First-principles data

tetragonal RbLaTe4 (rubidium lanthanum telluride) (space group P4/nbm, tetragonal); HSE06; calculated smallest valence-to-conduction band separation at the same k-point 1.81 eV
rhombohedral Bi2Ba5O9Cl2 (space group R32, rhombohedral); HSE06; calculated smallest valence-to-conduction band separation at the same k-point 2.06 eV
LuTeF (space group P63/mmc); HSE06; calculated smallest valence-to-conduction band separation at the same k-point 1.69 eV
tetragonal RbCuHgTe2 (rubidium copper mercury telluride) (space group I-4m2, tetragonal); HSEsol; calculated smallest valence-to-conduction band separation at the same k-point 1.17 eV; mass per unit volume 6.75 g cm⁻³; ΔE vs. competing phases 47 meV atom⁻¹
Ag2CdS2 (space group I-42d); HSE06; calculated smallest valence-to-conduction band separation at the same k-point 2.53 eV
Sr(N3)2 (space group I422); HSE06; calculated smallest valence-to-conduction band separation at the same k-point 5.22 eV
cubic MgHfF6 (magnesium hafnium fluoride) (space group Fm-3m, cubic); HSE06; calculated smallest valence-to-conduction band separation at the same k-point 9.75 eV
B7Se3 (space group C2/m); HSE06; calculated smallest valence-to-conduction band separation at the same k-point 2.21 eV
cubic BaTcO3 (barium technetium oxide) (space group Pm-3m, cubic); HSE06; calculated smallest valence-to-conduction band separation at the same k-point 2.79 eV; mass per unit volume 7.25 g cm⁻³; ΔE vs. competing phases 6 meV atom⁻¹
RbFe2Cl2F5 (space group I4/mmm); HSE06; calculated smallest valence-to-conduction band separation at the same k-point 3.36 eV
monoclinic CrTiO3 (chromium titanium oxide) (space group P2/m, monoclinic); r²SCAN+U; calculated smallest valence-to-conduction band separation at the same k-point 1.22 eV
tetragonal Cu2CdZrTe4 (copper cadmium zirconium telluride) (space group P-42m, tetragonal); HSEsol; calculated smallest valence-to-conduction band separation at the same k-point 2.29 eV; calculated band gap in the presence of spin-orbit coupling 2.03 eV; mass per unit volume 5.95 g cm⁻³; ΔE vs. competing phases 51 meV atom⁻¹
monoclinic SrBe2F6 (strontium beryllium fluoride) (space group P2, monoclinic); HSE06; calculated smallest valence-to-conduction band separation at the same k-point 9.85 eV; mass per unit volume 3.16 g cm⁻³
monoclinic Cu2SiSe2S (space group Cc, monoclinic); HSE06; calculated smallest valence-to-conduction band separation at the same k-point 1.75 eV; mass per unit volume 4.83 g cm⁻³; ΔE vs. competing phases 24 meV atom⁻¹
orthorhombic Hf3N4 (hafnium nitride) (space group Pnma, orthorhombic); r²SCAN; calculated smallest valence-to-conduction band separation at the same k-point 0.30 eV [measured: Hf3N4 (I-43d): band gap 1.8 eV (at an unstated temperature, by x-ray absorption and emission)]
orthorhombic ordered Na0.5Li0.5YTe2 (space group Imma, orthorhombic); HSE06; calculated smallest valence-to-conduction band separation at the same k-point 1.73 eV